Computed values

| Formula | Symmetry | System | Functional | Remark | Result | expt. |
|---|---|---|---|---|---|---|
| Co7Ni | Pmm2 | - | PET-OMat-S (machine-learned potential) | - | lowest optical phonon at the zone centre (negative if imaginary) 135.8 cm⁻¹ | - |
| Co2 In9 K1 | #191 | under 2 GPa | PET-MAD-S 1.6 (machine-learned potential) | without LO-TO splitting | highest zone-center phonon frequency 279 cm⁻¹ | - |
| Cd1 Sn1 Te4 Tl2 | #121 | - | PBE0@PBE | - | calculated band gap 1.54 eV | - |
| LaNbO4 (lanthanum niobate) | #115 | - | rSCAN | doubtful | mean electron effective mass 0.73 electron masses | - |
| Na2ZnO2 | Ibam | - | GGA-PBEsol | doubtful | hole mass (harmonic mean over directions) 1.314 m_e | - |
| CuCl2 (copper(II) chloride) | #225 | - | PBE+D3 | doubtful: it includes the strain energy of another functional's geometry | energy relative to the P21/c structure 416.4 meV/atom | - |
| ordered AlSb0.25P0.75 | #215 | -1% axial strain in the [001] direction | GFN1-xTB (tight binding) | without LO-TO splitting | highest zone-center phonon frequency 386 cm⁻¹ | - |
| NdZn2Si2 | I4/mmm | - | GGA-PBEsol | - | volume 17.3 Å³ per atom | - |
| Ca2 O8 P2 Sr1 | #166 | - | vdW-DF-cx | - | mean electron effective mass 1.52 electron masses | - |
| α-manganese telluride | #194 | uniaxial ε_[1-100] = +1%, ε⊥ = 0 | GGA-PBEsol | - | mean Fermi velocity 2.875 10⁵ m/s; largest spin moment on one atom 3.949 μB | unstrained MnTe (P63/mmc): ordered moment 4.35 μB (single crystal, for Mn, single-crystal neutron diffraction at 90 K) |
| As1 B6 N5 | #155 | - | GFN1-xTB (tight binding) | - | calculated smallest direct gap 1.938 eV | - |
| Al1 Ga1 O3 | #161 | ε_biax = +1.2% in the (0001) plane | DFT-LDA | - | strain normal to the (0001) plane -0.766 % | - |